Calculated properties

Cr3GeSiV3 (space group Ia-3, cubic) by PBEsol → B0 234 GPa
barium zinc oxide (BaZn3O4) (space group Cmc21, orthorhombic) by HSEsol → V/N 13.1 Å^3/atom
HfTa3O6 (space group R-3) by HSE06 → calculated minimum direct band gap 2.21 eV
ordered In0.5Ga2.5N2 (space group P3m1, trigonal) by r2SCAN → heat of formation -0.40 eV atom⁻¹
intermetallic VRuRh6Ir (space group Fmm2, orthorhombic) by r2SCAN → B0 289 GPa
face-centered cubic cobalt by r2SCAN → calculated band gap 0.00 eV [experiment: band gap = 0 eV (A1, metallic, no gap)]
magnesium zinc nickel oxide (MgZnNi3O8) (space group R-3m, rhombohedral) by HSE06 → heat of formation -1.17 eV atom⁻¹
KTaO3 (space group Pm-3m), temperature: 300 by r2SCAN → lattice thermal conductivity along the c axis at 300 K (BTE, r2SCAN) 9.43 W m⁻¹ K⁻¹ [experiment: thermal conductivity = 13.4 W/(m K) (300 K, 3-omega)]
palladium aluminum oxide (PdAlO2) (space group R-3m, rhombohedral), (01-12) face by r2SCAN → specific surface energy 1.31 J/m²
GaN2OP (space group P21, monoclinic) by HSE06 → calculated minimum direct band gap 5.91 eV
sodium iodate (NaIO3) (space group R3c, rhombohedral) by r2SCAN → magnetization M 0.00 μB/atom
TmY2O3BrCl2 (space group P-3m1) by r²SCAN+D4 → heat of formation -3.43 eV atom⁻¹
AsCsF2O (space group P212121, orthorhombic) by r2SCAN → V/N 20.9 Å^3/atom
F6SiZn2 (space group Pa-3, cubic) by HSE06 → magnetization M 0.00 μB/atom
tungsten phosphide (WP) (space group P42mc, tetragonal) by r2SCAN → magnetization M 0.00 μB/atom
CdCuInTe4Tl2 (space group Cm, monoclinic), spin-unpolarized by r2SCAN → ρ_calc 7.25 g/cc, cohesive energy Ec 2.64 eV atom⁻¹